Computed values

r2SCAN predicts that semi-Heusler MnCuSb has a maximum local magnetic moment of 4.19 μ_B, a magnetization of 0.00 T, a Fermi-level spin polarization magnitude of 0.0 % and an energy change from FM to the most stable non-FM ordering of -46 meV per magnetic atom. As measured, MnCuSb (F-43m) has an ordered moment of 3.9 μB (cubic half-Heusler, for Mn).
r2SCAN gives TiBi (space group P63/mmc) a maximum local magnetic moment of 0.63 μ_B, a magnetization of 0.00 T, a Fermi-level spin polarization magnitude of 0.0 % and an energy change from FM to the most stable non-FM ordering of -12 meV per magnetic atom.
r2SCAN gives KNiSe2 (space group #166) (remark: the magnetic order is undecided) a maximum local magnetic moment of 0.91 μ_B, a magnetization of 0.00 T, a Fermi-level spin polarization magnitude of 0.0 % and an energy change from FM to the most stable non-FM ordering of 0.0 meV per magnetic atom.
r2SCAN predicts that MgCoN (space group P-6m2) has a maximum local magnetic moment of 1.47 μ_B, a magnetization of 0.00 T and an energy change from FM to the most stable non-FM ordering of -423 meV per magnetic atom.
r2SCAN gives GdHf3H8 (space group Pm-3m) (remark: the magnetic order is undecided) a maximum local magnetic moment of 6.86 μ_B, a magnetization of 0.75 T, a Fermi-level spin polarization magnitude of 23 % and an energy change from FM to the most stable non-FM ordering of 3 meV per magnetic atom.
r2SCAN predicts that Ti3BC2 (space group R-3m) (remark: the magnetic order is undecided) has a maximum local magnetic moment of 0.21 μ_B, a magnetization of 0.00 T, a Fermi-level spin polarization magnitude of 0.0 % and an energy change from FM to the most stable non-FM ordering of 0.0 meV per magnetic atom.
r2SCAN gives PaPt3 (space group #221) a maximum local magnetic moment of 0.73 μ_B, a magnetization of 0.16 T, a Fermi-level spin polarization magnitude of 85 % and an energy change from FM to the most stable non-FM ordering of 11 meV per magnetic atom.
r²SCAN+U predicts that Li3MoF5 (space group #8) has a maximum local magnetic moment of 2.22 μ_B, a magnetization of 0.00 T and an energy change from FM to the most stable non-FM ordering of -20 meV per magnetic atom.
r2SCAN predicts that CoCuAl2 (space group #225) has a maximum local magnetic moment of 0.93 μ_B, a magnetization of 0.00 T, a Fermi-level spin polarization magnitude of 0.0 % and an energy change from FM to the most stable non-FM ordering of -42 meV per magnetic atom.
r2SCAN predicts that Ac3Ir (space group #166) has a maximum local magnetic moment of 0.13 μ_B, a magnetization of 0.02 T, a Fermi-level spin polarization magnitude of 0.0 % and an energy change from FM to the most stable non-FM ordering of 5 meV per magnetic atom.
r2SCAN gives ZrCd (space group P4mm) (remark: the magnetic order is undecided) a maximum local magnetic moment of 0.47 μ_B, a magnetization of 0.00 T, a Fermi-level spin polarization magnitude of 0.0 % and an energy change from FM to the most stable non-FM ordering of -0.6 meV per magnetic atom.
r²SCAN+U predicts that MgCrF6 (space group #148) has a maximum local magnetic moment of 1.64 μ_B, a magnetization of 0.24 T and an energy change from FM to the most stable non-FM ordering of 1 meV per magnetic atom.
r²SCAN+U gives perovskite LaNiO3 (space group #167) a maximum local magnetic moment of 1.19 μ_B, a magnetization of 0.20 T and a Fermi-level spin polarization magnitude of 100 %.
r2SCAN gives KW2O6 (space group P4/m) (remark: the magnetic order is undecided) a maximum local magnetic moment of 0.10 μ_B, a magnetization of 0.02 T and a Fermi-level spin polarization magnitude of 11 %.
r2SCAN gives hexagonal BaVS3 a maximum local magnetic moment of 1.12 μ_B, a magnetization of 0.10 T, a Fermi-level spin polarization magnitude of 97 % and an energy change from FM to the most stable non-FM ordering of 9 meV per magnetic atom.
r2SCAN predicts that CaCr2Se4 (space group #10) (remark: the magnetic order is undecided) has a maximum local magnetic moment of 2.97 μ_B, a magnetization of 0.44 T and an energy change from FM to the most stable non-FM ordering of 0.0 meV per magnetic atom.
r2SCAN gives LiCoF4 (space group Cmmm) a maximum local magnetic moment of 3.04 μ_B, a magnetization of 0.00 T and an energy change from FM to the most stable non-FM ordering of -4 meV per magnetic atom. As measured, LiCoF4 (P21/c) has an ordered moment of 3.62 μB (for Co, at 2 K, by neutron diffraction, on a powder).
r²SCAN+D4 predicts that Li3Rh (space group #191) has a maximum local magnetic moment of 0.59 μ_B, a magnetization of 0.12 T, a Fermi-level spin polarization magnitude of 24 % and an energy change from FM to the most stable non-FM ordering of 6 meV per magnetic atom.
r²SCAN+U predicts that YCrF6 (space group #148) has a maximum local magnetic moment of 2.39 μ_B, a magnetization of 0.00 T and an energy change from FM to the most stable non-FM ordering of -0.5 meV per magnetic atom.
r2SCAN predicts that Zr14CoNi2Cu17 (space group P1) (remark: the magnetic order is undecided) has a maximum local magnetic moment of 0.73 μ_B, a magnetization of 0.00 T, a Fermi-level spin polarization magnitude of 4 % and an energy change from FM to the most stable non-FM ordering of -1 meV per magnetic atom.
r²SCAN+rVV10 gives antiperovskite Ti3TlN a maximum local magnetic moment of 0.46 μ_B, a magnetization of 0.00 T, a Fermi-level spin polarization magnitude of 0.0 % and an energy change from FM to the most stable non-FM ordering of -13.5 meV per magnetic atom.
r²SCAN+rVV10 gives AgCrS2 (space group #160) a maximum local magnetic moment of 2.74 μ_B, a magnetization of 0.00 T and an energy change from FM to the most stable non-FM ordering of -4 meV per magnetic atom. Measurements on it find an ordered moment of 2.66 μB (for Cr, at 1.5 K, by neutron diffraction, on a powder).
r2SCAN predicts that TiCuGa (space group P-6m2) has a maximum local magnetic moment of 0.40 μ_B, a magnetization of 0.00 T, a Fermi-level spin polarization magnitude of 0.0 % and an energy change from FM to the most stable non-FM ordering of -9 meV per magnetic atom.
r2SCAN gives Mn2NH (space group P-3m1) a maximum local magnetic moment of 3.05 μ_B, a magnetization of 0.00 T, a Fermi-level spin polarization magnitude of 0.0 % and an energy change from FM to the most stable non-FM ordering of -205 meV per magnetic atom.
r2SCAN predicts that TiNb2 (space group #63) has a maximum local magnetic moment of 0.54 μ_B, a magnetization of 0.15 T, a Fermi-level spin polarization magnitude of 6 % and an energy change from FM to the most stable non-FM ordering of 5.2 meV per magnetic atom.
r2SCAN gives BaSmNi2O5 (space group #123) (remark: 4f moments left out) a maximum local magnetic moment of 1.18 μ_B, a magnetization of 0.00 T, a Fermi-level spin polarization magnitude of 0.0 % and an energy change from FM to the most stable non-FM ordering of -159 meV per magnetic atom.
r²SCAN+rVV10 predicts that TaMoSe4 (space group #160) has a maximum local magnetic moment of 0.33 μ_B, a magnetization of 0.06 T, a Fermi-level spin polarization magnitude of 29 % and an energy change from FM to the most stable non-FM ordering of 0.0 meV per magnetic atom.
r2SCAN predicts that TcIr3PtBe3 (space group #139) has a maximum local magnetic moment of 0.76 μ_B, a magnetization of 0.00 T, a Fermi-level spin polarization magnitude of 0.0 % and an energy change from FM to the most stable non-FM ordering of -14 meV per magnetic atom.
r2SCAN gives NbMn2B4 (space group #71) a maximum local magnetic moment of 2.37 μ_B, a magnetization of 0.88 T, a Fermi-level spin polarization magnitude of 26 % and an energy change from FM to the most stable non-FM ordering of 62 meV per magnetic atom.
r2SCAN predicts that CsPd2As2 (space group P4/mmm) (remark: the magnetic order is undecided) has a maximum local magnetic moment of 0.14 μ_B, a magnetization of 0.00 T, a Fermi-level spin polarization magnitude of 0.0 % and an energy change from FM to the most stable non-FM ordering of -1 meV per magnetic atom.
r2SCAN gives Th7In9 (space group #38) (remark: the magnetic order is undecided) a maximum local magnetic moment of 0.23 μ_B, a magnetization of 0.00 T, a Fermi-level spin polarization magnitude of 0.0 % and an energy change from FM to the most stable non-FM ordering of -2 meV per magnetic atom.
r2SCAN gives VCrSi4 (space group #65) (remark: the magnetic order is undecided) a maximum local magnetic moment of 0.41 μ_B, a magnetization of 0.09 T, a Fermi-level spin polarization magnitude of 8 % and an energy change from FM to the most stable non-FM ordering of 1 meV per magnetic atom.